zinc molybdenum oxide (ZnMoO4) in I4_1/a, tetragonal, external pressure of 12 GPa | B1WC | calculated Eg: 2.67 eV; vs measured: ZnMoO4 (wolframite, P2/c) at ambient pressure: band gap = 3.22 eV
NbRh3Ga2 intermetallic in P4/mmm, tetragonal | HSE03 | calculated Eg: 0.00 eV
H2AsPZrO6 in P3, trigonal | HSE06+D3 | calculated Eg: 6.66 eV
Cs2AgTlCl6 in Fm-3m | GAM | calculated Eg: 0.39 eV; vs measured: band gap = 2.0 eV
h-BN in P63/mmc, +0.5% uniaxial strain along [11-20] | rev-vdW-DF2 | calculated Eg: 4.11 eV; vs measured: unstrained BN (h-BN, P63/mmc): band gap = 6.1 eV
potassium actinium lead selenide KAcPb2Se4 in I4/mmm, tetragonal | HSE06 | calculated Eg: 1.53 eV
Na2Bi2O2SSe in P4mm, tetragonal, [001] axis strained by +1.5%, remaining dimensions unchanged | DD-RSH-CAM | calculated Eg: 1.90 eV
magnesium titanium trioxide (MgTiO3) in Pnma, orthorhombic, in the unit cell of MgSiO3 | HSE06 | calculated Eg: 4.25 eV; vs measured: unstrained MgTiO3 (geikielite, R-3): band gap = 3.7 eV
MoW2 intermetallic in Cmme, orthorhombic | LDA | calculated Eg: 0.00 eV
cesium silver telluride CsAgTe in P6_3/mmc, hexagonal | HSE06 | calculated Eg: 1.50 eV
Ag2CdSiTe4 in I-42m, tetragonal | LMBJ | calculated Eg: 0.96 eV
cesium indium selenide CsInSe2 in C2/c, monoclinic | HSE06 (remark: doubtful: it relaxed to a cell whose proportions differ from the given one's by over 8%) | calculated Eg: 3.02 eV; vs measured: CsInSe2 (phase not stated): band gap = 2.81 eV
Cd4SeTe3 in I-42m, tetragonal | HSE06 | calculated Eg: 1.44 eV
delafossite PdCoO2, +2.4% (0001) biaxial strain, out-of-plane dimension fixed | LDA | calculated Eg: 0.00 eV; vs measured: unstrained PdCoO2 (R-3m): band gap = 0 eV (a metal, no gap)
NaYSeTe in R3m, on the lattice of NaBiSeTe | vdW-DF-C09 | calculated Eg: 1.42 eV
rubidium lithium thorium oxide Rb2Li2ThO4 in C2/m, monoclinic | HSE06 | calculated Eg: 4.28 eV
Sn6SiO8 in F-43m, cubic, shear strain of +2.25% between the [110] and [001] directions | HSE06 | calculated Eg: 2.36 eV
GaB3N4 in Pm, monoclinic, in the unit cell of ScB3N4 | HSE06 | calculated Eg: 2.82 eV
HfAu2In in Fm-3m | WC | calculated Eg: 0.00 eV
Y3Rh2Ag in P4/mmm, +1.5% biaxial strain in the (001) plane | r2SCAN | calculated Eg: 0.00 eV
Ir3Ru in P4/mmm | HSE06 | calculated Eg: 0.00 eV
LuScB2O6 in R-3, rhombohedral, uniaxially strained by +1% along [0001] | PBEsol | calculated Eg: 4.47 eV
Ga2O3 in R3m, -1.5% biaxial strain in the (0001) plane, other dimensions held | B1WC | calculated Eg: 3.75 eV; vs measured: unstrained Ga2O3 (β): band gap = 4.6 eV (bulk sample, REELS)
LaCo3Pd2 intermetallic in Cmmm, orthorhombic | LDA | calculated Eg: 0.00 eV